Simulation summary

DFT-PBE run on Sr3Ru2SnO9 (P4/mmm), +2% biaxial strain in the (110) plane finished: out-of-plane strain ε_⊥ for the (110) orientation = -1.453 %
DFT-PBEsol run on SiGa (I-4m2) finished: average volume per atom = 16.5 Å3/atom
PBE+U run on CsCo₂F₇ (cesium cobalt fluoride) (Cmmm) finished: maximum atom-resolved spin moment = 3.190 Bohr magnetons
DFT (r2SCAN) run on Hf3SnO8 (Cmmm) (remark: without LO-TO splitting) finished: maximum zone-center phonon frequency (no LO-TO splitting) = 700 1/cm
GW (G0W0 from PBE) run on Ca3NP (Pm-3m) finished: theoretical band gap = 1.81 eV
DFT (LDA) run on SnZr2WTe8 (P3m1) finished: average DOS within approximately ±0.4 eV of the Fermi level = 0.557 states/eV per atom
MACE-MPA-0 (machine-learned potential) run on Fe₇Ni intermetallic (P6̄m2) finished: incompressibility = 56 GPa
DFT-PBE run on rutile tungsten(IV) oxide (P4₂/mnm), biaxially strained by +1.6% in the (001) plane finished: average volume per atom = 11.5 Å3/atom [expt.: unstrained WO2 (P21/c): volume 11.09 Å³/atom (diffraction)]
PET-MAD-S 1.6 (machine-learned potential) run on InBPAs (Pmm2) finished: lowest zone-center optical phonon frequency (negative if imaginary) = 106.6 1/cm
PET-OMat-S (machine-learned potential) run on TiNbGe₂ (titanium niobium germanide) (Cmmm) finished: average volume per atom = 16.8 Å3/atom
GW (G0W0 from PBEsol) run on InAlO₃ (indium aluminum oxide) (R3c), biaxially strained by +0.5% in the (101̄0) plane finished: theoretical band gap = 3.81 eV
DFT-PBEsol run on LaRu₂Ge₂ (lanthanum ruthenium germanide) (I4/mmm), biaxially strained by -1% in the (110) plane finished: average volume per atom = 18.1 Å3/atom
GW (G0W0 from PBE) run on zinc-blende gallium monoarsenide (F4̄3m), biaxially strained by -1% in the (110) plane finished: theoretical minimum direct energy gap = 1.066 eV [expt.: unstrained GaAs (sphalerite, F-43m): band gap 1.43 eV (at Γ)]
DFT-PBEsol run on Mn₂CoPt intermetallic (P4/mmm) finished: magnetic moment per atom = 2.24 μB/atom
DFT (r2SCAN) run on Ga₅Cl₉ (gallium chloride) (R3̄c), at 6 GPa finished: electron band mass = 0.47 m₀
DFT-PBE run on TiSiC₂ (P3m1) finished: lowest zone-center optical phonon frequency (negative if imaginary) = 95.22 1/cm
DFT (r2SCAN) run on Fe₂Co₃Ag₃ intermetallic (P4mm), in the Fe₂Co₃Cu₃ lattice finished: average DOS within approximately ±0.2 eV of the Fermi level = 0.631 states/eV per atom, spin polarization ratio near the Fermi energy = -59.81 %, maximum atom-resolved spin moment = 2.922 Bohr magnetons
DFT (LDA) run on MnCoPdCu intermetallic (Pmm2) finished: average DOS within approximately ±0.2 eV of the Fermi level = 0.958 states/eV per atom, Fermi velocity averaged over the Fermi surface = 2.557 10⁵ m/s, spin polarization ratio near the Fermi energy = -58.09 %, maximum atom-resolved spin moment = 3.335 Bohr magnetons
SevenNet-0 (machine-learned potential) run on KMgLuH6 (P3m1) (remark: doubtful: it relaxed to a cell whose proportions differ from the given one's by over 8%; without LO-TO splitting) finished: maximum zone-center phonon frequency (no LO-TO splitting) = 1560 1/cm
DFT-PBEsol run on MnSeTe (P2₁/c), -1.2% strain applied along the [001] axis finished: first-shell Te bond distance (max.) = 2.841 Å, average Poisson strain = 0.143 %
r²SCAN+D3(BJ) run on Na3SbAs2Cl2 (Fmm2) (remark: doubtful: it includes the strain energy of another functional's geometry) finished: formation energy from the elements = -0.85 eV per atom
DFT (r2SCAN) run on MnTlF₅ (manganese thallium fluoride) (Pnma) finished: magnetic moment per atom = 0.00 μB/atom
PBEsol0 run on tetragonal copper cadmium germanium selenide, biaxially strained by -1.2% in the (001) plane finished: theoretical band gap = 1.17 eV [expt.: unstrained Cu2CdGeSe4 (I-42m): band gap 1.14 eV (powder, external quantum efficiency edge)]
DFT-PBE run on BiRuO₃ (bismuth ruthenium oxide) (R3c), +1.5% (0001) biaxial strain, out-of-plane dimension fixed finished: average DOS within approximately ±0.2 eV of the Fermi level = 0.730 states/eV per atom, strain energy per atom = 6.987 meV atom⁻¹, average in-plane stress (tensile positive) = 6.236 GPa
DFT-PBE run on monoclinic ZrO2 (P21/c) finished: average volume per atom = 12.0 Å3/atom [expt.: volume 11.73 Å³/atom (298 K, diffraction)]
DFT-PBE run on ordered LiTa₀.₅Nb₀.₅O₃ (Pmm2), +1.2% shear, axes [010] and [001] finished: ⟨d_NN⟩ = 1.938 Å, minimum first-shell distance around Nb = 1.790 Å, first-shell Nb bond distance (max.) = 2.002 Å
GFN1-xTB (tight binding) run on SnGeSi (C2/m), -0.5% biaxial strain in the (001) plane finished: strain energy per atom = 0.433 meV atom⁻¹, average in-plane stress (tensile positive) = -0.449 GPa
rVV10 run on ordered WS₀.₅Se₁.₅ (P3m1), +1.5% strain along [11̄00], no Poisson relaxation finished: strain energy per atom = 2.317 meV atom⁻¹, longitudinal stress in uniaxial tension (+) or compression (−) = 2.703 GPa
PET-OMAD-S (machine-learned potential) run on W₂NbGe₃Si₃ (I4mm), biaxially strained by -1% in the (100) plane finished: strain energy per atom = 3.482 meV atom⁻¹, average in-plane stress (tensile positive) = -3.947 GPa
GFN1-xTB (tight binding) run on titanium(IV) oxide-II (Pbcn), biaxially strained by -1% in the (100) plane finished: orientationally averaged effective hole mass (harmonic average) = 1.030 m₀, strain energy per atom = 1.907 meV atom⁻¹, average in-plane stress (tensile positive) = -3.314 GPa [expt.: unstrained TiO2 (anatase, I41/amd): hole mass 0.8 m_e (298 K)]
DFT-PBEsol run on Nb₂Se₅ (niobium selenide) (C2/m) finished: crystallographic density D_x = 4.917 g/cm^3, ⟨d_NN⟩ = 2.413 Å, unit-cell parameter a = 15.11 Å, lattice parameter b = 5.015 Å, length of lattice vector c = 5.179 Å, conventional unit cell angle β = 91.15 degrees
DFT-PBEsol run on ZnHfO₃ (zinc hafnium oxide) (R3c) finished: electron band mass = 0.39 m₀